First-principles data

| compound | symmetry | case | observed | functional | remark | result |
|---|---|---|---|---|---|---|
| NbAuAl2 | P4/mmm | - | - | MACE-MPA-0 (machine-learned potential) | - | volume 16.3 Å³/atom |
| hexagonal BaAg2Sn3 | P6/mmm | - | - | GGA-PBEsol | - | theoretical band gap 0.00 eV |
| rhombohedral BeTe (beryllium telluride) | R-3m | - | BeTe (F-43m): smallest direct gap 4.1 eV (298 K) | HSE06+D3(BJ) | - | theoretical smallest direct gap 3.511 eV |
| trigonal FrK2F3 | P-3m1 | - | - | LAK | doubtful | hole mass (harmonic mean over directions) 3.959 m_e |
| trigonal SrMg2P2 | P-3m1 | - | - | PET-OMAD-S+D3(BJ) (machine-learned potential) | - | volume 21.8 Å³/atom |
| tetragonal Li2CoSnS4 | I-42m | - | - | DFT-LDA | - | largest spin moment on one atom 2.249 μB |
| triclinic Cd3As2O8 | P-1 | - | Cd3As2O8 (P21/c): volume 13.91 Å³/atom (diffraction) | GGA-PBEsol | - | volume 14.3 Å³/atom |
| hexagonal NiCu | P-6m2 | - | - | SCAN | - | volume 10.7 Å³/atom |
| Sc2MnAgC | P4/mmm | +1.5% uniaxial strain along [001] | - | PBEsol+DMFT | - | largest lasting moment of a d shell in the paramagnet 2.719 μB; largest instantaneous moment of a d shell 3.086 μB |
| tetragonal PdCuAl2 | P4/mmm | constrained to the PdCuZn2 lattice | - | HSE | - | lowest optical phonon at the zone centre (negative if imaginary) 85.88 cm⁻¹ |
| orthorhombic ZrGeO4 (zirconium germanate) | Cmmm | biaxial ε∥ = -1.5%, (001) plane | unstrained ZrGeO4 (I41/a): highest zone-centre phonon 802 cm⁻¹ (powder, Raman spectroscopy) | GGA-PBEsol | without LO-TO splitting | top optical phonon 809 cm-1 |
| orthorhombic Cd2Be2S3Se | Amm2 | pressurized to 10 GPa | - | r²SCAN | - | longest distance from S to its first shell of neighbours 2.085 Å; change in volume -10.57 % |